Computed values

BLYP predicts that MgCd2SSe2 (P3m1) has a ΔHf of -0.75 eV per atom.
B3LYP gives CdSbP (C2) (+1.5% [100] uniaxial strain) an average volume per atom of 29.1 Å³ per atom.
rev-vdW-DF2 predicts that SrMgZnGa2 (I-4m2) has an average volume per atom of 22.0 Å³ per atom.
TASK predicts that KNa2TlBrCl3 (Pm) ((001) in-plane biaxial strain of +3%) has a calculated lowest direct band-gap energy E_dir of 5.950 eV.
HSE gives In2AlGa3As6 (P1) (at the lattice parameters of In2AlGa3P6) a calculated lowest direct band-gap energy E_dir of 1.935 eV.
HSE gives Ti2Cr (Cmcm) (under 8 GPa) a D(E) averaged from about 0.2 eV below to about 0.2 eV above EF of 0.857 states/eV per atom.
DFT-LDA gives Ta2W3Mo2 (R-3m) a D(E) averaged from about 0.2 eV below to about 0.2 eV above EF of 0.403 states/eV per atom.
HSE predicts that Ca4SbAs (P4/mmm) (remark: without LO-TO splitting) has a maximum zone-center phonon frequency (no LO-TO splitting) of 210 cm-1.
HSE gives Sr2CP2ClBr (Cm) (remark: without LO-TO splitting) a maximum zone-center phonon frequency (no LO-TO splitting) of 1304 cm-1.
optPBE-vdW predicts that Sn4TeSeS6 (R3m) has an average volume per atom of 26.2 Å³ per atom.
r²SCAN+rVV10+SOC predicts that InGa2Al2Sb5 (Cm) (remark: doubtful: it includes the strain energy of another functional's geometry) has a ΔHf of -0.21 eV per atom.
GGA-PBEsol gives FeCoAl2 (Fm-3m) an average volume per atom of 11.3 Å³ per atom.
r²SCAN predicts that Nb2AlC (R-3m) (+1.5% biaxial strain in the (0001) plane) has a D(E) averaged from about 0.2 eV below to about 0.2 eV above EF of 0.517 states/eV per atom, an avg. Fermi velocity vF of 4.441 10⁵ m/s, a strain energy of 5.943 meV atom⁻¹ and an average in-plane stress (tensile positive) of 4.503 GPa.
PET-OMat-S (machine-learned potential) predicts that HfZrRuN3 (P3m1) has an average volume per atom of 11.1 Å³ per atom.
MACE-MPA-0 (machine-learned potential) gives Ca2O2Cl3 (C2/m) (remark: doubtful: it relaxed to a cell whose proportions differ from the given one's by over 8%) a bulk elastic modulus of 24 GPa.
rSCAN predicts that MgPb3Sn2Se6 (P3m1) (remark: doubtful: it includes the strain energy of another functional's geometry) has a ΔHf of -0.70 eV per atom.
PET-OMat-S (machine-learned potential) gives Fe5Ir (Cmmm) a lowest zone-center optical phonon frequency (negative if imaginary) of 137.8 cm-1.
GGA-PBEsol gives wolframite-type MgMoO4 (P2/c) (-3.6% biaxial strain in the (001) plane, other dimensions held) a lowest zone-center optical phonon frequency (negative if imaginary) of 128.3 cm-1, a one-third of the trace of the high-frequency dielectric tensor of 5.065 and a zero-frequency electronic refractive index (directional average) of 2.251. Experimentally, unstrained MgMoO4 (C2/m) has a refractive index of 1.82 (powder, at 589 nm, least principal value, grain immersion in white light).
DFT-LDA gives LiN3 (C2/m) a one-third of the trace of the high-frequency dielectric tensor of 2.889 and a zero-frequency electronic refractive index (directional average) of 1.700.
LAK predicts that CuTa2Sb3 (P-4m2) has a D(E) averaged from about 0.2 eV below to about 0.2 eV above EF of 0.547 states/eV per atom.
r²SCAN+SOC gives CaAgGe (P63/mmc) an average volume per atom of 21.8 Å³ per atom.
DD-RSH-CAM gives CdMgSSe (P3m1) a calculated band gap Eg of 3.46 eV.
HSE predicts that Sr2LuWO6 (C2/m) has a calculated band gap Eg of 0.00 eV.
GGA-PBEsol predicts that HgZn7S6Te2 (P3m1) has a ΔHf of -0.58 eV per atom.